{"compound": "Zr2NiAl8", "space_group": "P4/mmm", "method": "EAM (force field)", "minimum optical phonon frequency ω_min at the Γ point (imaginary modes negative) [cm^-1]": 38.37}
{"compound": "Hf4 S6 Se4 V1", "space_group": "No. 156", "method": "r2SCAN+D3(BJ)-ATM", "atomic volume [A^3/atom]": 23}
{"compound": "hexagonal tungsten mononitride", "space_group": "No. 187", "method": "optB86b-vdW", "atomic volume [A^3/atom]": 10, "lab value": "volume = 10.23 Å³/atom (diffraction)"}
{"compound": "K2PdCl4", "space_group": "P4/mmm", "method": "PBEsol", "electron band mass [m0]": 0.97}
{"compound": "calcium palladium bromide CaPdBr₅", "space_group": "No. 15", "method": "r2SCAN+SOC", "calculated electronic band gap [eV]": 0.0}
{"compound": "rubidium palladium selenide Rb₂PdSe₂", "space_group": "No. 71", "method": "r2SCAN+D3(BJ)", "ε∞ (isotropic average)": 5.666, "long-wavelength index of refraction (isotropic average)": 2.380}
{"compound": "In5GaP5As", "space_group": "P3m1", "system": "+2% biaxial strain in the (11-20) plane", "method": "PBEsol", "calculated electronic band gap [eV]": 0.0}
{"compound": "Ba1 Cl2 O4 Sb2 Sr1", "space_group": "No. 38", "method": "HSE06", "lattice constant a [Å]": 5.479, "b [Å]": 5.761, "c [Å]": 12.73, "crystal density [g cm⁻³]": 4.986, "mean nearest-neighbour (NN) spacing [Å]": 2.398}
{"compound": "zinc-blende Sn₀.₅Ge₀.₅", "method": "LDA", "DOS near EF (about ±0.2 eV) [states/eV per atom]": 0.042}
{"compound": "Pd2CuAl", "space_group": "Cmmm", "method": "r2SCAN+SOC", "DOS near EF (about ±0.2 eV) [states/eV per atom]": 0.272, "average electron speed at the Fermi level [10⁵ m/s]": 8.012}
{"compound": "Cu3Au-type TiPt₃", "system": "+2% uniaxial strain along [111], other dimensions held", "method": "r²SCAN", "minimum optical phonon frequency ω_min at the Γ point (imaginary modes negative) [cm^-1]": 87.08}
{"compound": "Mg1 Pb4 Se4 Te1", "space_group": "No. 87", "method": "PET-OMAD-S (machine-learned potential)", "single-crystal elastic constant C44 [GPa]": 10.27, "polycrystalline Poisson's ratio ν (Hill average)": 0.294, "longitudinal sound speed in the polycrystalline material [km/s]": 3.094, "polycrystalline transverse sound velocity [km/s]": 1.671, "elastic Debye temperature θD [K]": 183.2}
{"compound": "As1 Cu1 Na2 Se4", "space_group": "No. 121", "method": "MACE-MPA-0 (machine-learned potential)", "minimum optical phonon frequency ω_min at the Γ point (imaginary modes negative) [cm^-1]": 59.86}
{"compound": "As4 Br1 K1 O6", "space_group": "No. 191", "method": "GLLB-SC", "calculated direct band gap [eV]": 5.591}
{"compound": "Sn₂O₃ (ditin trioxide)", "space_group": "No. 148", "method": "PBEsol", "atomic volume [A^3/atom]": 17}
{"compound": "indium aluminum gallium nitride InAl₃Ga₂N₆", "space_group": "No. 8", "system": "+3% biaxial strain in the (001) plane", "method": "PET-OMAD-S+D3(BJ) (machine-learned potential)", "ΔE vs. the undeformed cell [meV per atom]": 23.70, "average in-plane stress (tensile positive) [GPa]": 10.68}